Task: estimate the r²SCAN result for CaAu5Zn (I-4m2).
Answer: cell volume per atom 19 Å³/atom

Q: What does PET-OMat-S (machine-learned potential) give for Mo6Sn2O (Fm-3m, no. 225) (remark: without LO-TO splitting)?
A: The maximum zone-center phonon frequency (no LO-TO splitting) is 346 cm^-1.

Task: estimate the HSE result for Ba2BiSbO6 (C2/m) (+1% uniaxial strain along [100]).
Answer: calculated E_g^dir 3.932 eV

Task: estimate the GGA-PBEsol result for Ta4AlW5 (P4/mmm, no. 123) ((001)-plane biaxial strain: +0.5%).
Answer: softest optical mode frequency at q = 0 (negative if unstable) 47.92 cm^-1

Task: estimate the GFN1-xTB (tight binding) result for Pb4HgSe2Te3 (R3m, no. 160) (remark: without LO-TO splitting).
Answer: maximum zone-center phonon frequency (no LO-TO splitting) 190 cm^-1

Task: estimate the GGA-PBEsol result for InGa5N5Sb (P3m1, no. 156).
Answer: electronic DOS in a window of about ±0.4 eV centered on the Fermi energy 0.126 states/eV per atom

Task: estimate the GGA-PBEsol result for Mg2CdZnO4 (R3m).
Answer: enthalpy of formation -2.0 eV atom⁻¹

Task: estimate the HSEsol result for ordered Mg0.75Cd0.25S (P-43m, no. 215).
Answer: calculated bandgap energy 3.7 eV

In experiments on unstrained NbCo2 (Fd-3m), the volume is 12.95 Å³/atom (diffraction).
Q: What does LDA give for C15 NbCo2 (uniaxial strain ∥ [111]: +1%)?
A: The cell volume per atom is 12 Å³/atom.

Q: What does LDA give for Ir4Co (I4/m, no. 87)?
A: The electronic DOS in a window of about ±0.4 eV centered on the Fermi energy is 1.213 states/eV per atom, the spin polarization around the Fermi energy is -0.94 % and the highest spin magnetic moment among all atomic sites is 0.750 μB.

Task: estimate the HSE result for KLiCu2Br4 (I222) (-1% uniaxial strain along [010]).
Answer: unit-cell parameter a 6.834 Å, unit-cell parameter b 7.971 Å, c lattice constant 8.612 Å, ρ 3.488 g/cm^3, nearest-neighbor distance averaged over all atoms 2.469 Å and shortest Cu–neighbor distance in the first coordination shell 2.283 Å

Q: What does PET-OMAD-S (machine-learned potential) give for Cd2HgZnTe4 (Pmm2, no. 25)?
A: The enthalpy of formation is -0.3 eV atom⁻¹.

Task: estimate the PET-OMat-S+D3(BJ) (machine-learned potential) result for CdHg2Zn3Se6 (Pmm2).
Answer: directionally averaged lattice thermal conductivity κ_L at 300 K 1.195 W m⁻¹ K⁻¹ and directionally averaged lattice thermal conductivity at 300 K without isotope scattering 1.210 W m⁻¹ K⁻¹

Task: estimate the GGA-PBEsol result for HgZn4STe4 (R3m, no. 160) (+1% strain along [1-100], no Poisson relaxation).
Answer: ΔE vs. the undeformed cell 0.633 meV atom⁻¹ and uniaxial stress σ (positive in tension) 0.755 GPa

Q: What does BLYP give for K5AuI4 (C2/m, no. 12) (remark: doubtful: it includes the strain energy of another functional's geometry)?
A: The enthalpy of formation is -1.4 eV atom⁻¹.

Task: estimate the MGGAC result for W2AuPd3 (Pmm2, no. 25).
Answer: electronic DOS in a window of about ±0.2 eV centered on the Fermi energy 0.523 states/eV per atom

Task: estimate the evGW0@r²SCAN result for KRbAl2Te4 (P2/m, no. 10).
Answer: calculated bandgap energy 3.3 eV

Q: What does HSE give for CsRbAu2O4 (Amm2, no. 38) (at 1 gigapascals) (remark: without LO-TO splitting)?
A: The maximum zone-center phonon frequency (no LO-TO splitting) is 636 cm^-1.

Task: estimate the AM05 result for Rb2Cu2HfS4 (C222) (+3% uniaxial strain along [001]).
Answer: cell volume per atom 24 Å³/atom

Q: What does PET-MAD-S 1.6 (machine-learned potential) give for SrIn5 (P6/mmm) (+1.12% shear strain between [11-20] and [0001])?
A: The softest optical mode frequency at q = 0 (negative if unstable) is 45.99 cm^-1.

Task: estimate the optB86b-vdW result for Ta2Nb2CN (P3m1, no. 156).
Answer: cell volume per atom 14 Å³/atom

Task: estimate the r²SCAN+D3(BJ) result for Ca3SbBr2Cl (P4/mmm, no. 123).
Answer: directionally averaged hole effective mass (harmonic mean) 0.372 m0 and largest normal-mode wavenumber at the simulation cell's Brillouin-zone center 250.6 cm^-1

Task: estimate the r²SCAN+D3(BJ) result for VS2IBr (P-1, no. 2) (same cell size and shape as NbS2IBr).
Answer: nearest-neighbor distance averaged over all atoms 2.400 Å and average nearest-neighbor distance at the 9-coordinate V site 2.618 Å

Q: What does GGA-PBEsol give for Cd2HgS2Se (Imm2, no. 44) (remark: doubtful: the gap is so narrow that the bands may be inverted)?
A: The directionally averaged hole effective mass (harmonic mean) is 0.085 m0.

Task: estimate the MACE-MPA-0 (machine-learned potential) result for RhNiMg2 (P4/mmm, no. 123).
Answer: polycrystalline shear modulus in the Voigt-Reuss-Hill approximation 46.31 GPa, isotropic Young's modulus in the Voigt–Reuss–Hill (VRH) scheme 119.9 GPa, C11 168.5 GPa, C12 37.39 GPa, C13 83.03 GPa and C33 132.0 GPa

Task: estimate the PET-OMat-S (machine-learned potential) result for SrLi2GeS2Se2 (C2, no. 5) (remark: without LO-TO splitting).
Answer: maximum zone-center phonon frequency (no LO-TO splitting) 370 cm^-1

Q: What does r²SCAN give for ScNiRh2B2 (Cccm, no. 66)?
A: The cell volume per atom is 12 Å³/atom.

Task: estimate the GGA-PBEsol result for Hf2GeN (P6_3/mmc, no. 194).
Answer: electronic DOS in a window of about ±0.2 eV centered on the Fermi energy 0.344 states/eV per atom

Task: estimate the LDA result for Y6Ge3Se2S (C2/m) (+1.5% biaxial strain in the (001) plane).
Answer: electronic DOS in a window of about ±0.4 eV centered on the Fermi energy 0.279 states/eV per atom, ΔE vs. the undeformed cell 3.761 meV atom⁻¹ and mean in-plane stress σ_∥ (positive = tensile) 1.871 GPa

Task: estimate the r²SCAN+SOC result for Ga3AlAsSb3 (P3m1, no. 156) (-3% strain along [11-20], no Poisson relaxation).
Answer: electronic DOS in a window of about ±0.2 eV centered on the Fermi energy 0.017 states/eV per atom, ΔE vs. the undeformed cell 8.654 meV atom⁻¹ and uniaxial stress σ (positive in tension) -3.461 GPa

Q: What does PET-OMat-S+D3(BJ) (machine-learned potential) give for NbRuBi (F-43m, no. 216)?
A: The softest optical mode frequency at q = 0 (negative if unstable) is 162.9 cm^-1.

Task: estimate the optB88-vdW result for ordered Cd0.5Hg0.5S (I-42d, no. 122) ((100)-plane biaxial strain: +1.5%).
Answer: cell volume per atom 27 Å³/atom